First-principles data

* L12 Pt$_3$Cr, -0.75% biaxial strain in the (001) plane: PBEsol total magnetic moment per atom 0.65 μ_B/atom [lab value: unstrained Cr0.25Pt0.75 (Pm-3m): saturation moment per atom = 0.63 μB (spontaneous magnetization)]
* intermetallic FeGa in Pm$\bar{3}$m: PBEsol total magnetic moment per atom 0.34 μ_B/atom
* intermetallic FeIr$_2$Rh in I$\bar{4}$m2, at 2 GPa: PBEsol+SOC total magnetic moment per atom 0.72 μ_B/atom
* ErCoAg in Imma, on the lattice of ErCoZn: PBEsol total magnetic moment per atom 1.04 μ_B/atom
* intermetallic V$_2$NbFe in P4/mmm: r2SCAN (remark: doubtful) total magnetic moment per atom 0.05 μ_B/atom
* intermetallic CoNi$_5$ in P4/mmm, -1.6% uniaxial strain along [110]: PBEsol total magnetic moment per atom 0.79 μ_B/atom
* Ni2SnPbO6 in R3: r2SCAN+rVV10 total magnetic moment per atom 0.40 μ_B/atom
* V2RhSi2 in P4/mbm, on the lattice of Ti2RhSi2: HSE06 total magnetic moment per atom 0.61 μ_B/atom
* Hf2FeCoAl8 in I4/mmm: r2SCAN total magnetic moment per atom 0.09 μ_B/atom
* CaVZnF$_6$ (calcium vanadium zinc fluoride) in P312, +2.4% biaxial strain in the (0001) plane: CAM-B3LYP total magnetic moment per atom 0.33 μ_B/atom
* Al2CrN3 in C2/m, on the lattice of Sc2CrN3: PBE0 total magnetic moment per atom 0.00 μ_B/atom
* intermetallic Ni$_5$Li in P4/mmm: r2SCAN total magnetic moment per atom 0.56 μ_B/atom
* intermetallic Ir$_4$Co in R$\bar{3}$m: AM05 total magnetic moment per atom 0.34 μ_B/atom
* intermetallic LaCo$_3$Pd$_2$ in Cmmm: LDA total magnetic moment per atom 0.77 μ_B/atom
* Heusler GaFe$_2$Ti: r2SCAN+SOC (remark: doubtful) total magnetic moment per atom 0.92 μ_B/atom
* NiCN$_2$ (nickel carbodiimide) in R$\bar{3}$m, -3% biaxial strain in the (0001) plane: GAM total magnetic moment per atom 0.00 μ_B/atom